First-principles data

| Crystal | Space group | Case | Method | Computed Eg [eV] | observed |
|---|---|---|---|---|---|
| Mg₂Cu₂Li₂PH₄Cl₉ | P1 | - | DFT-r2SCAN | 2.79 | - |
| NaBiS2 | C2/m | - | r²SCAN+rVV10 | 1.26 | NaBiS2 (alloy, Fm-3m): band gap 1.4 eV (nanostructure, optical absorption) |
| Ni10Ge2BTe3 | Amm2 | - | DFT-r2SCAN | 0.00 | - |
| hafnium germanate | I4₁/amd | - | DFT-HSE06 | 6.19 | - |
| CuLiTe | F4̄3m | - | r²SCAN+rVV10 | 1.38 | - |
| Cs15Ca16CrI16Br32 | Fmm2 | - | r²SCAN0 | 4.29 | - |
| barium cyanamide | R3̄c | no spin | DFT-r2SCAN | 2.58 | - |
| K₈OSe₃ | Pm3̄m | - | DFT-HSE06 | 2.57 | - |
| ThInCa₂Te₄ | I4/mmm | - | r²SCAN+rVV10 | 0.00 | - |
| In₁₅BeAs₁₅Se | R3m | - | HSEsol | 0.50 | - |
| In₃LuSe₆ | R3 | no spin | r²SCAN+rVV10 | 0.80 | - |
| ULi₄O₅ | I4/m | - | DFT-HSE06 | 4.03 | - |
| chalcopyrite GaInP₂ | - | - | DD-RSH-CAM with spin-orbit coupling | 2.00 | GaInP2 (alloy, F-43m): band gap 1.9 eV (295 K) |
| IrAsTe | P2₁3 | - | G0W0 with spin-orbit coupling | 1.23 | - |
| SF₈ | R3̄ | - | DFT-HSE06 | 7.12 | - |
| Zn₃K₂O₄ | C2/c | - | an optimally tuned hybrid with spin-orbit coupling | 4.05 | - |